DFT results

Compound	Symmetry	Case	Method	Remark	Result	experiment
trigonal S2 Se1 Zn3	P3m1	+3% biaxial strain in the (0001) plane	Stillinger-Weber (force field)	-	atomic volume 21.6 Å3/atom	-
orthorhombic ordered In0.25Al0.75P0.75Sb0.25	Pmm2	-	LDA	-	atomic volume 23.1 Å3/atom	-
trigonal C1 N4 Ta2 W3	P3m1	-	MACE-MPA-0 (machine-learned potential)	-	bulk modulus B 374 GPa	-
Hf3Ti3Fe4Ni2	I4/mmm	-	PET-OMat-S (machine-learned potential)	-	enthalpy of formation -0.35 eV/atom	-
rhombohedral Al5 As5 Ga2 Sb2	R3m	-	PBEsol	without LO-TO splitting	highest-frequency Γ mode without LO–TO splitting 369 cm^-1	-
tetragonal Sc1 Sn1 Sr1	P4/nmm	-	PBEsol	without LO-TO splitting	highest-frequency Γ mode without LO–TO splitting 210 cm^-1	-
AuPS2	Pm	-	PET-MAD-S 1.6+D3(BJ) (machine-learned potential)	without LO-TO splitting	highest-frequency Γ mode without LO–TO splitting 559 cm^-1	-
monoclinic Ag1 Au1 Ca2 P2	C2/m	-	PET-MAD-S 1.6 (machine-learned potential)	-	atomic volume 20.8 Å3/atom	-
cubic Au1 Mg2 Rh1	Fm-3m	-	r²SCAN	-	DOS near E_F (about ±0.2 eV) 0.465 states/eV per atom; Fermi velocity averaged over the Fermi surface 6.309 10⁵ m/s; Drude plasma energy ħω_p averaged over directions 6.769 eV; ρ_0λ averaged over transport directions 8.342 10⁻¹⁶ Ω m²	-
monoclinic ordered ZrTe2Se0.5S0.5	Pm	-	rVV10	-	theoretical electronic band gap 0.00 eV	-
monoclinic Cu3 S2 Tl1	C2/m	-	HSE06	-	unit cell dimension a 14.66 Å; cell parameter along the b axis 3.886 Å; c 8.420 Å; density ρ 6.851 g/cc; nearest-neighbor distance averaged over all atoms 2.443 Å; angle β between the conventional lattice vectors a and c 111.9 °	a = 14.63, b = 3.863, c = 8.298 Å (experimental cell quoted from ICSD 23290, on the paper's own axes)
rhombohedral Al4C3	R-3m	-	r²SCAN	-	minimum optical phonon frequency ω_min at the Γ point (imaginary modes negative) 179.6 cm^-1; average high-frequency dielectric constant 7.239; zero-frequency electronic refractive index (directional average) 2.691; n_e − n_o 0.201	refractive index = 2.7 (at 589 nm, single value)
tetragonal Rh1 Sc4 Zr1	P4/mmm	-	PET-OMat-S (machine-learned potential)	without LO-TO splitting	highest-frequency Γ mode without LO–TO splitting 260 cm^-1	-
hexagonal Al1 As1 H1 Na1	P63mc	-	WC	-	theoretical direct band gap 2.388 eV	-
W2CSe2	R-3m	-	rVV10	-	atomic volume 17.5 Å3/atom	-
ZrFe4Pd	F-43m	-	PBEsol	-	enthalpy of formation -0.22 eV/atom	-
trigonal Ca2 O2 Se1 Te1 Zn2	P3m1	-	PET-OMat-S (machine-learned potential)	-	atomic volume 20.6 Å3/atom	-
orthorhombic Se2 Si1	Fdd2	-	r²SCAN	-	minimum optical phonon frequency ω_min at the Γ point (imaginary modes negative) 28.24 cm^-1	-
tetragonal ordered Ba0.5Sr0.5ZrO3	I-42m	-	vdW-DF3-opt1	doubtful	hole effective mass (harmonic mean over directions) 2.678 m_e	-
rhombohedral N2 Sc1 Ti1	R-3m	-	PET-MAD-S 1.6 (machine-learned potential)	-	enthalpy of formation -2.12 eV/atom	-
tetragonal Cd1 N2 Si1	I-42d	-2.4% biaxial strain in the (001) plane	HSE06	-	atomic volume 11.5 Å3/atom	-
cubic Ge1 Ru2 Zr1	Fm-3m	-	vdW-DF-C09	-	DOS near E_F (about ±0.2 eV) 0.101 states/eV per atom	-
tetragonal Co1 Ga1 Ni2	P4/mmm	-3% uniaxial strain along [001], other dimensions held	PBEsol+SOC	-	theoretical electronic band gap 0.00 eV	-
orthorhombic Pd1 Pt1 Ta2	Cmmm	+1.5% biaxial strain in the (001) plane, other dimensions held	r²SCAN	-	minimum optical phonon frequency ω_min at the Γ point (imaginary modes negative) 56.04 cm^-1	-